First-principles data

Calculations on a 2D sheet of SnZnSe2 in R3m (3 layers) with HSE03 (remark: doubtful) yield an electron affinity of 6.6 eV.
Calculations on the (1 1 0) surface plane of MgAgAs-type TiPtGe (10.5 Å film) with PBE yield an electron affinity of 4.1 eV.
Calculations on the (0 1 0) surface plane of In2GaP3 in Imm2 (6.1 Å film) with WC yield an electron affinity of 4.4 eV.
Calculations on the (1 1 0) surface plane of zinc-blende aluminium phosphide (9.7 Å film) with PBE yield an electron affinity of 4.7 eV.
Calculations on the (1 1 0) surface plane of RbNaClI in P4mm (9.7 Å film) with SCAN yield an electron affinity of 1.5 eV.
Calculations on the (0 1 0) surface plane of tin(II) sulfide in Pnma (6.0 Å film) with PBE yield an electron affinity of 4.1 eV. Experiment gives SnS (Pnma) an electron affinity of 3.65 eV (single crystal, 300 K, XPS and IPES).
Calculations on the (11-20) surface plane of Na3LiS4 in P-6m2 (4.3 Å film) with PBEsol yield an electron affinity of 2.3 eV.
With LDA, we obtain for a 2D sheet of SnBiSbTe4 in R3m (1 layer) an electron affinity of 4.6 eV.
Calculations on the (1 1 0) surface plane of fluorite cadmium(II) fluoride in Fm-3m (3.8 Å film) with PBEsol yield an electron affinity of 4.6 eV. As measured, CdF2 (fluorite, Fm-3m) has an electron affinity of 4 eV (single crystal, photoemission yield).
With PBE0@PBE, we obtain for a 2D sheet of BiSbSe2Te in C2/m (1 layer) an electron affinity of 4.2 eV.
With revPBE, we obtain for the (1 1 0) surface plane of MgZnO2 in P4/mmm (8.5 Å film) an electron affinity of 2.9 eV.
Calculations on the (0 0 1) surface plane of galena (lead(II) sulfide) in Fm-3m (14.8 Å film) with HSE06 yield an electron affinity of 3.3 eV. Experimentally, PbS (Fm-3m) has an electron affinity of 4.6 eV (300 K).
With PBE+D3(BJ), we obtain for the (001) surface of GeSiO4 in C2 (12.7 Å film) an electron affinity of 5.3 eV.
With r2SCAN, we obtain for the (1 1 0) surface plane of zinc-blende ZnSe (16.2 Å film) an electron affinity of 4.0 eV. Experimentally, the (110) surface of ZnSe (F-43m) has an electron affinity of 4.12 eV ((110) face, photoemission ionisation energy minus band gap).
Calculations on the (11-20) surface plane of PbSnSe2 in R-3m (8.7 Å film) with r2SCAN yield an electron affinity of 3.5 eV.
With r2SCAN, we obtain for the (1 1 0) surface plane of zinc-blende gallium(III) nitride (9.6 Å film) an electron affinity of 4.2 eV. Experiment gives GaN (P63mc) an electron affinity of 4.07 eV.